First-principles data

r²SCAN predicts that cubic O₂Pr (at 4 GPa) has a magnetic moment of 0.3 μ_B/atom.
GGA-PBEsol predicts that monoclinic B₂InN₂Sb [Cm, monoclinic] has a unit-cell edge length a of 9.699 angstrom, a unit cell dimension b of 2.630 angstrom, a c-axis length of 7.768 angstrom, a density of 4.982 g/cm^3, a mean nearest-neighbour distance of 1.723 angstrom and a ∠(a, c) of the conventional cell of 105.7 deg.
DFT-LDA gives tetragonal GeInS₄Sb [I-4m2, tetragonal] a mean atomic volume of 21 Å³/atom.
GGA-PBE predicts that α-aluminium arsenate (remark: doubtful) has a hole effective mass mh* harmonically averaged over directions of 3.892 m0.
HSE06@PBE gives zinc telluride a theoretical VBM–CBM gap of 2.4 eV. Measurements on it find a band gap of 2.28 eV (298 K).
DFT-LDA predicts that monoclinic NbTa₃ [P2/m, monoclinic] (on the lattice of NbMo3) has an average DOS within approximately ±0.2 eV of the Fermi level of 1.212 states/eV per atom and an average Fermi velocity of 4.916 10⁵ m/s.
GGA-PBE gives cubic PTO [Pm-3m, cubic] an E_f of -2.3 eV per atom. As measured, PbTiO3 (P4mm) has a formation enthalpy of -1191 kJ/mol (single crystal, 298 K, Knudsen effusion mass spectrometry with DSC heat capacities).
GGA-PBE predicts that rhombohedral MgS₂ [R-3m, rhombohedral] (started as C2/m) has a density of 2.343 g/cm^3, a mean nearest-neighbour distance of 2.270 angstrom, a unit-cell edge length a of 3.977 angstrom, a c-axis length of 13.72 angstrom and a closest interatomic contact involving magnesium of 2.608 angstrom.
DFT-LDA gives orthorhombic Mg₃Tl₂Zr₃ [Amm2, orthorhombic] an E_f of -0.1 eV per atom.
GGA-PBEsol gives monoclinic As₃Ga₅N₂ [C2, monoclinic] (-1% biaxial strain in the (100) plane) a strain energy of 1.910 meV/atom and an average in-plane stress (tensile positive) of -1.764 GPa.
HSE06@PBE predicts that tetragonal Hf₃O₈Zr [I-42m, tetragonal] has a theoretical VBM–CBM gap of 6.4 eV.
GGA-PBEsol gives monoclinic Ni₃Pt [P2/m, monoclinic] (at 8 GPa) an average DOS within approximately ±0.2 eV of the Fermi level of 1.437 states/eV per atom, an average Fermi velocity of 2.698 10⁵ m/s, a degree of spin polarisation around EF of -50.32 % and a maximum spin magnetic moment on a single atom of 0.685 μ_B.
r²SCAN gives orthorhombic FeO₈V₂Zn₂ [Cmce, orthorhombic] a maximum spin magnetic moment on a single atom of 3.630 μ_B.
PET-OMat-S (machine-learned potential) predicts that rhombohedral GeSi₃ [R3m, rhombohedral] (remark: without LO-TO splitting) has a maximum zone-center phonon frequency (no LO-TO splitting) of 485 cm⁻¹. When Si0.75Ge0.25 (diamond-type random alloy, Fd-3m) is measured, the highest zone-centre phonon is 502 cm⁻¹ (film, 300 K, Raman scattering).
PET-OMAD-S (machine-learned potential) gives rhombohedral B₂NP [R3m, rhombohedral] (-0.8% biaxial strain in the (0001) plane) a mean atomic volume of 9 Å³/atom.
RPBE gives C14 Laves phase Fe₂Ta an average DOS within approximately ±0.4 eV of the Fermi level of 1.273 states/eV per atom, a degree of spin polarisation around EF of -10.95 % and a maximum spin magnetic moment on a single atom of 1.421 μ_B.